Task: estimate the DFT-r2SCAN result for Ga₂CdO₄ (P4̄2m).
Answer: lattice constant a 4.336 Å, lattice constant c 5.230 Å, density 5.333 g/cm³ and mean distance to the nearest neighbour 1.902 Å
Experiment gives Ga2CdO4 (spinel, Fd-3m) a density of 6.62 g/cm³ (X-ray density).

Q: What does r2SCAN+D3(BJ) give for Cd₂RbBO₃Cl₂ (R32)?
A: The hole mass (harmonic mean over directions) is 2.177 m_e and the highest zone-centre vibration of the computed cell is 1250 cm⁻¹.

Q: What does SevenNet-l3i5 (machine-learned potential) give for Al₂PdCuZr₂ (C2/m)?
A: The highest zone-centre vibration of the computed cell is 419.3 cm⁻¹ and the energy of mixing from ZrCuAl and ZrPdAl in the Imma structure is -9.643 meV/atom.

Task: estimate the SG4 result for Ir₂HfLa (P4/mmm).
Answer: lowest optical phonon at the zone centre (negative if imaginary) 73.74 cm⁻¹

Task: estimate the rVV10 result for HfPt2Se5Te (P3m1) (-1.6% biaxial strain in the (0001) plane).
Answer: volume 24.1 Å³ per atom

Task: estimate the GFN1-xTB (tight binding) result for AlGa₂In₂N₅ (R3m).
Answer: elastic constant C44 37.19 GPa, Poisson's ratio (Hill average) 0.299, Vickers hardness (empirical estimate) 6.159 GPa, longitudinal speed of sound in a polycrystal 5.151 km/s, transverse speed of sound in a polycrystal 2.759 km/s and elastic Debye temperature 376.7 K

Task: estimate the DFT (LDA) result for Cs2Pt3Te4 (Fmmm).
Answer: volume 31.3 Å³ per atom

Q: What does DFT-r2SCAN give for wurtzite CdSe (P63mc)?
A: The volume is 28.9 Å³ per atom.
As measured, it has a volume of 28.05 Å³/atom (diffraction).

Task: estimate the HISS result for AgPtZr₆ (Pm3̄).
Answer: computed band gap 0.00 eV

Q: What does DFT-PBEsol give for BaMgAsCl (P4/nmm)?
A: The elastic constant C33 is 52.16 GPa, the elastic constant C44 is 19.37 GPa, the Poisson's ratio (Hill average) is 0.261, the longitudinal speed of sound in a polycrystal is 3.949 km/s, the transverse speed of sound in a polycrystal is 2.246 km/s and the elastic Debye temperature is 249.0 K.

Q: What does PET-OMat-S (machine-learned potential) give for PdHfGe (P6̄m2)?
A: The bulk modulus is 141 GPa.

Q: What does DFT-r2SCAN give for SnCd₄S₅ (Imm2) (remark: doubtful)?
A: The mean electron mass is 0.63 electron masses.

Task: estimate the DFT-PBEsol result for AlGaSc₂N₄ (P4/mmm).
Answer: volume 10.2 Å³ per atom

Task: estimate the vdW-DF2 result for AgPd₃ (C2/m).
Answer: density of states within about 0.4 eV of the Fermi level 1.518 states/eV per atom

Task: estimate the HISS+SOC result for InTi₂YC (P4/mmm) (using the ScTi₂InC cell parameters).
Answer: computed band gap 0.00 eV

Q: What does EAM (force field) give for γ′-AlNi₃ (Pm3̄m) (+1.6% equibiaxial strain in (001))?
A: The energy relative to the unstrained cell is 1.844 meV/atom and the mean in-plane stress, positive in tension is 0.744 GPa.